Simulation summary

| formula | space group | system | lab value | theory | remark | atomic volume [Å3/atom] |
|---|---|---|---|---|---|---|
| Al₂GaIn₂Sb₅ | Imm2 | - | - | PET-OMat-S (machine-learned potential) | - | 32.5 |
| Ti₂MgO₅ | Cmcm | - | volume = 11.37 Å³/atom (diffraction) | PET-OMat-S (machine-learned potential) | - | 13.5 |
| Al₃ScSi₂O₁₀ | Pnn2 | - | - | DFT (r2SCAN) | - | 11.4 |
| In2At3 | I41/amd | - | - | DFT (LDA) | - | 38.0 |
| O1-NiO₂ | P-3m1 | under uniaxial strain of -1.6% in the [1-100] direction | - | DFT (LDA) | doubtful: it relaxed to a cell whose proportions differ from the given one's by over 8% | 9.2 |
| HfZn₂O₄ | C2/m | - | - | DFT (r2SCAN) | - | 12.7 |
| Co₂YGe₂ | I4/mmm | biaxial ε∥ = -1.5%, (001) plane | - | BEEF-vdW | - | 15.7 |
| rock-salt SrO | Fm-3m | under uniaxial strain of +0.75% in the [001] direction | unstrained SrO (Fm-3m): volume = 17.01 Å³/atom (diffraction) | DFT (PBEsol) | - | 16.9 |
| ZnAl2O4 spinel | Fd-3m | -1.5% biaxial strain in the (001) plane | unstrained ZnAl2O4 (Fd-3m): volume = 9.46 Å³/atom (diffraction) | rigid-ion Morse (force field) | - | 9.2 |
| GaAl₄PAs₄ | R3m | - | - | DFT (PBEsol) | - | 22.3 |
| Ta3Rh | Pm-3n | - | - | optB88-vdW | - | 17.2 |
| Zn₂MgBeTe₄ | P-42m | - | - | DFT (PBEsol) | - | 27.6 |